DFT results

Sn4HgS5 (R-3m) by SCAN+rVV10 → V/N 24 Å^3/atom
Ru5TaSi4 (P4/mmm), +0.75% (110) biaxial strain by r2SCAN+SOC → V/N 13 Å^3/atom
LiTaO3 (lithium tantalate) (Pm-3m) by r2SCAN+D3(BJ) → V/N 12 Å^3/atom; vs experiment: LiTaO3 (R3c): volume = 10.56 Å³/atom (diffraction)
InSc3O (Pm-3m) by BEEF-vdW → V/N 18 Å^3/atom
Al5Ag3 (Cmm2) by EAM (force field) → V/N 17 Å^3/atom
ordered Hg0.75Zn0.25Se (R3m) by DFT-LDA → V/N 27 Å^3/atom
Bi4Sc7Zr (I-42m) by hybrid DFT (HSE06) → V/N 24 Å^3/atom
moncheite (platinum ditelluride) by DFT-LDA → V/N 24 Å^3/atom; vs experiment: volume = 24.43 Å³/atom (diffraction)